DFT results

Compound, Symmetry, System, Method, Remark, Result, experiment
BaSrAl4Ge4, "Cmmm, No. 65", -, r2SCAN meta-GGA, doubtful: it relaxed to a cell whose proportions differ from the given one's by over 8%, D(E) averaged from about 0.2 eV below to about 0.2 eV above E_F 0.154 states/eV per atom, -
Co4N, Pm-3m, -1% uniaxial strain along [001], MS-PBEl, -, D(E) averaged from about 0.2 eV below to about 0.2 eV above E_F 0.796 states/eV per atom; spin polarisation in the vicinity of the Fermi level -71.25 %; maximum spin magnetic moment on a single atom 2.036 Bohr magnetons, "Co4N (Pm-3m): ordered moment = 1.43 μB (film, for Co, 300 K, XMCD)"
Mg6ZnGa2, "P-62m, No. 189", -, DFT-LDA, -, D(E) averaged from about 0.2 eV below to about 0.2 eV above E_F 0.463 states/eV per atom, -
ZrSnSSe3, "Cm, No. 8", "biaxial ε_∥ = +0.8%, (100) plane", v2-sregTM, -, D(E) averaged from about 0.2 eV below to about 0.2 eV above E_F 0.177 states/eV per atom, -
Hf5RhIr4, "P4/mmm, No. 123", -, r²SCAN-L, -, D(E) averaged from about 0.2 eV below to about 0.2 eV above E_F 0.762 states/eV per atom, -
Sr2PtI, P21/m, -, r2SCAN meta-GGA, -, D(E) averaged from about 0.2 eV below to about 0.2 eV above E_F 0.398 states/eV per atom, -
6R-TaSe2, "R3m, No. 160", [11-20] axis strained uniaxially by +1%, vdW-DF3-opt2, -, D(E) averaged from about 0.2 eV below to about 0.2 eV above E_F 0.641 states/eV per atom, -
Pd6BiAs, "R-3m, No. 166", [0001] axis strained uniaxially by -0.75%, DFT (PBEsol), -, D(E) averaged from about 0.2 eV below to about 0.2 eV above E_F 0.598 states/eV per atom; energy relative to the unstrained structure 0.465 meV per atom; stress along the uniaxial loading direction (positive for tension) -1.395 GPa, -
Ti2Ag, "I4/mmm, No. 139", [001] axis strained uniaxially by -2.25%, HSE06 hybrid DFT, -, D(E) averaged from about 0.2 eV below to about 0.2 eV above E_F 0.346 states/eV per atom; mean carrier speed at the Fermi energy 5.504 10⁵ m/s; energy relative to the unstrained structure 1.095 meV per atom; stress along the uniaxial loading direction (positive for tension) -0.985 GPa, -
Ti3Si, "Fm-3m, No. 225", -, r²SCAN+SOC, -, D(E) averaged from about 0.2 eV below to about 0.2 eV above E_F 0.522 states/eV per atom; maximum spin magnetic moment on a single atom 1.195 Bohr magnetons; magnitude of the largest atomic orbital magnetic moment 0.014 Bohr magnetons, -
TaCuGa2, "P4/mmm, No. 123", -, DFT (PBEsol), -, D(E) averaged from about 0.2 eV below to about 0.2 eV above E_F 0.227 states/eV per atom; mean carrier speed at the Fermi energy 7.396 10⁵ m/s; Voigt–Reuss–Hill shear modulus 81.82 GPa; VRH Young's modulus 210.1 GPa; C11 248.4 GPa; C12 118.6 GPa, -
TiPd2, "I4/mmm, No. 139", [100] axis strained uniaxially by -1.5%, DFT-LDA, -, D(E) averaged from about 0.2 eV below to about 0.2 eV above E_F 0.675 states/eV per atom; mean carrier speed at the Fermi energy 3.310 10⁵ m/s, -
HfMo2Mn, F-43m, -, r2SCAN meta-GGA, -, D(E) averaged from about 0.2 eV below to about 0.2 eV above E_F 0.792 states/eV per atom; mean carrier speed at the Fermi energy 3.999 10⁵ m/s, -
CTe2, "Cmce, No. 64", under 2 GPa, HSE06 hybrid DFT, -, D(E) averaged from about 0.2 eV below to about 0.2 eV above E_F 0.031 states/eV per atom, -
HfZrTiTe6, "Cm, No. 8", [010] axis strained uniaxially by +1%, r²SCAN+D3(BJ), -, D(E) averaged from about 0.2 eV below to about 0.2 eV above E_F 0.281 states/eV per atom; energy relative to the unstrained structure 0.595 meV per atom; stress along the uniaxial loading direction (positive for tension) 0.699 GPa, -
AuAgIn2, "P3m1, No. 156", -, r2SCAN meta-GGA, -, D(E) averaged from about 0.2 eV below to about 0.2 eV above E_F 0.391 states/eV per atom, -